First-principles data

crystal; symmetry; case; functional; remark; result; experiment
Zr2Mo2C3Si; P63mc; -; PET-MAD-S 1.6 (machine-learned potential); -; "modulus of rigidity (Hill average) 113.8 GPa; VRH Young's modulus 286.6 GPa; C11 337.2 GPa; C12 148.9 GPa; C13 137.2 GPa; C33 275.5 GPa"; -
InSi2TaO8; I-4m2; -; SevenNet-0 (machine-learned potential); -; "modulus of rigidity (Hill average) 81.91 GPa; VRH Young's modulus 218.0 GPa; C11 374.6 GPa; C12 88.55 GPa; C13 151.8 GPa; C33 417.1 GPa"; -
GaAs (gallium arsenide); -; -; Tersoff (force field); -; "modulus of rigidity (Hill average) 38.61 GPa; VRH Young's modulus 98.58 GPa; C11 123.9 GPa; C12 48.31 GPa; C44 39.18 GPa; Poisson's ratio (Voigt–Reuss–Hill average) 0.277"; shear modulus = 46.6 GPa, Young's modulus = 118 GPa, C11 = 118.8 GPa (single crystal, 300 K), C12 = 53.2 GPa (zincblende, single crystal, pure), C44 = 59.4 GPa (zincblende, single crystal, pure), Poisson's ratio = 0.24
Hg3S2Se; P3m1; on the lattice of Cd3S2Se; PBE; doubtful; "modulus of rigidity (Hill average) 12.56 GPa; VRH Young's modulus 35.06 GPa; C11 77.57 GPa; C12 48.17 GPa; C13 41.55 GPa; C33 85.83 GPa"; -